Simulation summary

FeCr2S4 (C2/m), at 12 GPa by r²SCAN (remark: without LO-TO splitting) → highest-frequency Γ mode without LO–TO splitting 480 1/cm [expt.: FeCr2S4 (cubic spinel, Fd-3m) at ambient pressure: highest zone-centre phonon = 380 cm⁻¹ (single crystal, FIR reflectivity)]
Mo2WSe6 (Cm) by r2SCAN+D3(BJ) → mean atomic volume 20.5 Å³/atom
2H-WSe<sub>2</sub> (P6<sub>3</sub>/mmc), at 0.5 GPa by rev-vdW-DF2 (remark: without LO-TO splitting) → highest-frequency Γ mode without LO–TO splitting 301 1/cm [expt.: WSe2 (P63/mmc) at ambient pressure: highest zone-centre phonon = 310 cm⁻¹ (resonant Raman scattering)]
MoNiGe (Pnma) by DFT-LDA → average DOS within approximately ±0.4 eV of the Fermi level 0.712 states/eV per atom
ZrNiSb (P6<sub>3</sub>mc) by GGA-PBEsol (remark: without LO-TO splitting) → highest-frequency Γ mode without LO–TO splitting 212 1/cm
Lu<sub>3</sub>As<sub>2</sub>S (P-3m1) by GGA-PBEsol → softest optical mode frequency at q = 0 (negative if unstable) 78.99 1/cm, ρ<sub>ph</sub>(300 K) in the ab plane 17.62 μΩ-cm, c-axis electron-phonon resistivity at 300 K 20.79 μΩ-cm, electron-phonon mass enhancement parameter λ 0.268, electron MFP at 300 K 11.34 nm
Pt<sub>5</sub>InP (P4/mmm) by GGA-PBEsol → mean atomic volume 15.5 Å³/atom
BeMg<sub>3</sub>S<sub>3</sub>Se (R3m) by GGA-PBEsol → elastic tensor component C<sub>13</sub> 40.54 GPa, elastic tensor component C<sub>33</sub> 120.5 GPa, elastic tensor component C<sub>44</sub> 12.26 GPa, isotropic Poisson ratio (VRH) 0.367, longitudinal sound velocity v<sub>l</sub> (polycrystalline) 5.728 km/s, transverse wave speed c<sub>T</sub> in a polycrystalline solid 2.629 km/s